gallium arsenate in C222_1 | HSE06 | computed band gap E_g: 5.32 eV
body-centered cubic niobium, under uniaxial strain of +1.5% in the [001] direction, other dimensions fixed | HSE03+SOC | computed band gap E_g: 0.00 eV [measured: unstrained Nb (Im-3m): band gap = 0 eV (a metal, no gap)]
Ta2FeCoNi4 in Cmmm | PBEsol | computed band gap E_g: 0.00 eV
Sr3AsBr3 in Pm-3m | HSE06 | computed band gap E_g: 2.30 eV
SrCrF6 in P312 | HISS | computed band gap E_g: 4.59 eV
La2NbAsO8 in I-4m2, (100)-plane biaxial strain: +2%, cell clamped out of plane | evGW@r²SCAN | computed band gap E_g: 7.63 eV
ordered YNiGe0.5Si0.5 in P-6m2 | HSE06 | computed band gap E_g: 0.00 eV
AcBr2I in Cmcm | OFR2 | computed band gap E_g: 3.02 eV
ZnPd3 in I4/mmm | HSE06 | computed band gap E_g: 0.00 eV
KTlI2 in R3m, +1.5% [11-20] uniaxial strain | PBEsol | computed band gap E_g: 2.63 eV
BeCN2 in I-4m2, under uniaxial strain of +2% in the [001] direction, other dimensions fixed | PBEsol | computed band gap E_g: 3.49 eV
Na3AuC4N4 in R3c | GW (G0W0 from r²SCAN) | computed band gap E_g: 6.86 eV
epsilon1-Cu3Ge in Pmmn, -1.5% uniaxial strain along [001] | HSE06 | computed band gap E_g: 0.00 eV
HgPb4S5 in R-3m | PBE0 | computed band gap E_g: 1.57 eV
Ca3Ga2Sb4 in C2/c | r²SCAN | computed band gap E_g: 0.15 eV
YTi3 in Cmcm | HSE06 | computed band gap E_g: 0.00 eV
Ag3CuNi2Sn2 in Amm2 | HSEsol | computed band gap E_g: 0.00 eV
Heusler HfNi2Ga, same cell size and shape as TiNi2Ga | HSE06 | computed band gap E_g: 0.00 eV
lithium aluminum selenide in I-42d | CAM-B3LYP | computed band gap E_g: 6.81 eV [measured: LiAlSe2 (Pna21): band gap = 3.6 eV (powder, optical band gap)]
strontium telluride in P6_3/mmc, -2.4% [11-20] uniaxial strain | r²SCAN+D3(BJ) | computed band gap E_g: 2.15 eV [measured: unstrained SrTe (Fm-3m): smallest direct gap = 3.6 eV (optical spectroscopy)]
Al2BP3 in P3m1, -0.5% biaxial strain in the (0001) plane | HSE06 | computed band gap E_g: 1.74 eV
tin disulfide in R-3m | HSE06 | computed band gap E_g: 1.98 eV [measured: SnS2 (berndtite, P-3m1): band gap = 2.1 eV]
Fr2AgGaF6 in Fm-3m, -1.5% biaxial strain in the (111) plane | mTASK | computed band gap E_g: 4.98 eV
Li2SrBr4 in C2/m | DD-PBE0 | computed band gap E_g: 7.41 eV